Simulation summary

compound & space group & case & functional & remark & result & measured \\
\hline
In$_4$Sn$_3$ intermetallic & R$\bar{3}$m, rhombohedral & - & PET-OMat-S (machine-learned potential) & doubtful: it relaxed to a cell whose proportions differ from the given one's by over 8%; without LO-TO splitting & top zone-centre optical mode 130 1/cm & - \\
Ag2ZnSnSTe3 & Cm & -2% biaxial strain in the (001) plane & PBE0 & - & calculated band gap 1.08 eV & - \\
PdAuSn6 & R-3 & - & DFT-r2SCAN & - & average volume per atom 24.9 Å³ per atom & - \\
GaBi intermetallic & I4/m, tetragonal & at 4 GPa & DFT-r2SCAN & - & calculated band gap 0.00 eV & - \\
EuRhGe3 & I4mm & - & rSCAN & - & average volume per atom 19.5 Å³ per atom & - \\
magnesium nickel germanide MgNiGe$_2$ & Cmcm, orthorhombic & - & DFT-PBEsol & - & DOS within ~0.2 eV of E$_F$ 0.332 states/eV per atom & - \\
C$_8$H$_6$BrN$_3$O$_2$ & P$\bar{1}$, triclinic & - & r2SCAN+D3(BJ) & - & average volume per atom 10.7 Å³ per atom & volume = 11.27 Å³/atom (298 K, diffraction) \\
Hf$_2$FeIr$_3$ intermetallic & Cmmm, orthorhombic & +1.5% uniaxial strain along [001], other dimensions held & DFT (LDA) & - & net magnetization 0.29 μB per atom & - \\
Ti$_2$Ag$_5$ intermetallic & R$\bar{3}$m, rhombohedral & - & EAM (force field) & - & Hill shear modulus 29.90 GPa; Young's modulus (Voigt–Reuss–Hill average) 81.48 GPa; C11 151.7 GPa; C12 77.88 GPa; C13 66.49 GPa; C33 165.0 GPa & - \\
Fe3Co4Ni3 & P3m1 & - & DFT-HSE06 & - & net magnetization 1.88 μB per atom & - \\
ruthenium oxide RuO$_2$ & P4$_2$/mnm, tetragonal & - & AM05 & - & DOS within ~0.2 eV of E$_F$ 0.604 states/eV per atom & - \\
cobalt iron silicide Co$_2$FeSi & P4$_2$/mmc, tetragonal & - & DFT-PBEsol & - & E$_f$ -0.35 eV/atom & Co2FeSi (Fm-3m): formation enthalpy = -154 kJ/mol (powder, 298 K, high-temperature direct synthesis calorimetry) \\
indium gallium aluminum oxide In$_2$GaAlO$_6$ & Cm, monoclinic & +0.5% biaxial strain in the (010) plane & DFT-r2SCAN & doubtful & hole effective mass (harmonic mean over directions) 3.347 m_e & - \\
MnCu$_2$Zn intermetallic & P4/mmm, tetragonal & -1% biaxial strain in the (001) plane & MACE-MPA-0 (machine-learned potential) & doubtful: it relaxed to a cell whose proportions differ from the given one's by over 8% & average volume per atom 13.1 Å³ per atom & - \\
Cu3Pd3C2 & R32 & - & PET-OMat-S (machine-learned potential) & - & softest optical mode frequency at q = 0 (negative if unstable) 72.65 1/cm & - \\
Ni$_5$CrC$_2$N$_2$ & Cm, monoclinic & at 1.5 GPa & CHGNet 0.3.0 (machine-learned potential) & - & average volume per atom 8.9 Å³ per atom & - \\
theta-TaN & P-6m2 & - & HSE03 & - & DOS within ~0.2 eV of E$_F$ 0.023 states/eV per atom & - \\
Zr$_2$Ir$_2$Zn intermetallic & P4/mbm, tetragonal & - & DFT-r2SCAN & - & mass density 11.47 g/cm³; a-axis length 7.562 Å; lattice parameter c 3.201 Å; Zr-site bond length averaged over the 6 nearest neighbours 2.746 Å & - \\
TaVNi$_6$ intermetallic & Pmm2, orthorhombic & - & DFT-r2SCAN & - & distance from Ni to its farthest first-shell neighbor 2.665 Å & - \\
lanthanum hafnium silver nitride LaHfAgN & Cmcm, orthorhombic & - & AM05 & - & DOS within ~0.2 eV of E$_F$ 0.478 states/eV per atom & - \\
wurtzite CdSe & P63mc & - & Stillinger-Weber (force field) & - & average volume per atom 27.7 Å³ per atom & volume = 28.05 Å³/atom (diffraction) \\
hexagonal TiZnO$_3$ & - & +1% uniaxial strain along [0001] & DFT-r2SCAN & - & average volume per atom 10.4 Å³ per atom & - \\
Al$_3$GaN$_3$As & P3m1, trigonal & - & DFT-r2SCAN & - & E$_f$ -0.84 eV/atom & - \\
Hf4WCN4 & I4mm & - & MACE-MPA-0 (machine-learned potential) & - & E$_f$ -1.36 eV/atom & - \\